DFT results

Compound; Space group; System; Method; Computed electronic band gap [eV]; measured
silver bismuth telluride; Fd-3m; -; HSE; 0.36; AgBiTe2 (rocksalt (B1), Fm-3m): band gap = 0.3 eV
BaSrF4; R-3m; -; HSE; 8.73; -
Co2(PO4)F; I41/amd; -; r2SCAN+U+rVV10; 3.39; -
K2Hf2O5; Pnna; -; r²SCAN; 5.03; -
Cd2SiTe4; I-42m; -; HSEsol; 2.33; -
BaZnSn; P6_3/mmc; -; GGA-PBE; 0.00; -
413 MAX phase AlTi4N3; -; -; GGA-PBE; 0.00; band gap = 0 eV (a metal, no gap)
RbK5Na4Lu14O26; Pm; -; r2SCANh; 5.13; -
CaAgFeF6; R-3; -; r²SCAN; 1.50; -
BaMg3Te4; I-42m; -; r²SCAN; 1.83; -
LiSrSeI; P63mc; -; GGA-PBE; 3.32; -
ullmannite-type BiIrSe; -; -; HSE; 1.21; -
Ta4O7Cl5; Pmmm; -; r²SCAN; 1.07; -
Li2NbH7; Amm2; -; r²SCAN; 3.30; -
K3Li5In4; I222; -; HSE; 0.00; -
Ba4Al5Te11I; I-4; -; HSEsol; 2.51; -
Cs3Sc2Cl9; P-3m1; -; r2SCAN+rVV10; 4.02; -
Cu4FeS10; C2/m; -; GGA-PBE; 0.00; -
LaMg3P3; P-31m; -; r²SCAN; 1.37; -
ZnInGaSe4; I-4; -; HSEsol; 2.20; -
NaLi2BeAlS4; C2; -; r2SCANh; 4.92; -
Cs3GaPb4; Cmc21; -; r²SCAN; 0.91; -
KH4IF4; Amm2; -; HSE; 5.35; -
bowieite (rhodium(III) sulfide); -; spin polarization neglected; GGA-PBE; 0.20; Rh2S3 (Pbcn): band gap = 0.8 eV (300 K, thermal activation)
AgPbSeF; Cmme; -; r2SCAN+rVV10; 1.33; -
LuNiP; I4_1md; -; r²SCAN; 0.00; -
ThHfBr2Cl6; C2; -; HSE; 3.12; -
omeiite (OsAs2); Pnnm; -; HSE; 1.27; optical gap = 0.9 eV (300 K, direct)
CsYZnF6; Imma; -; GGA-PBE; 4.65; -
Cu2AlBS4; I-42m; -; r2SCAN+rVV10; 1.82; -
manganese(III) fluoride; C2/m; -; HSE; 3.08; -
NaCaNiH6; F-43m; -; r²SCAN; 0.00; -